Calculated properties

compound	space group	case	experiment	theory	result
tetragonal Dy3Y2Pd2Pb	I4cm	-	-	r2SCAN	E_f -0.7 eV per atom
orthorhombic Ga3Al2P5	Cmc2_1	H_i	-	the study of a defect (r2SCAN, against HSE06's band edges)	mid-gap defect formation energy in the most favourable chemical-potential limit 2.00 eV
molybdenum (Mo)	-	(310) facet	Mo (bcc, Im-3m): mean surface energy 2.2 J/m²	PBE	surface energy σ 3.1 J/m2
orthorhombic tritantalum pentanitride (Ta3N5)	Cmcm	(110) facet	-	r2SCAN+rVV10	surface energy σ 1.5 J/m2
LiYSi	P-62m	-	-	r2SCAN+rVV10	magnetization M 0.0 μ_B/atom
Na3VO4	P-421c	-	Na3VO4 (cubic): density 2.722 g/cm³	r2SCAN	theoretical density 2.97 g cm⁻³; E_hull (compound itself excluded from the hull) 42 meV atom⁻¹; cohesion energy 4.71 eV per atom
tetragonal BaSc4Au3Ge	P4/nmm	(001) facet	-	r2SCAN	workfunction 1.8 eV
trigonal dicopper telluride (Cu2Te)	P-3m1	-	Cu2Te (phase not stated): formation enthalpy -41.8 kJ/mol (298.15 K)	r2SCAN	E_f 0.3 eV per atom
orthorhombic chromium(III) oxide chloride (CrOCl)	Pmmn	-	formation enthalpy -566.47 kJ/mol (298 K)	r2SCAN+U+rVV10	E_f -1.9 eV per atom
cubic Mg8Os3SnH18	Pm-3m	-	-	r2SCAN	E_f -0.4 eV per atom
trigonal lead diiodate (Pb(IO3)2)	P-3	-	Pb(IO3)2 (phase not stated): formation enthalpy -118.4 kcal/mol (298 K)	r2SCAN+rVV10	E_f -0.6 eV per atom
wurtzite boron monophosphide	P6_3mc	-	BP (F-43m): smallest direct gap 4.25 eV (film, photo- and electroreflectance)	HSE06	computed minimum direct energy gap 3.62 eV
monoclinic MgTaO2N	P2_1/m	(001) facet	-	r2SCAN+rVV10	surface energy σ 0.2 J/m2
monoclinic Na2LiYH6	P2_1/c	-	-	r2SCAN	theoretical density 1.85 g cm⁻³; E_hull (compound itself excluded from the hull) 185 meV atom⁻¹; cohesion energy 2.50 eV per atom
trigonal Ba3Pt2	P-3m1	(0001) facet	-	r2SCAN+rVV10	surface energy σ 0.3 J/m2
monoclinic SrCa2(O2)3	C2/c	-	-	r2SCAN+rVV10	mean atomic volume 13 Å³ per atom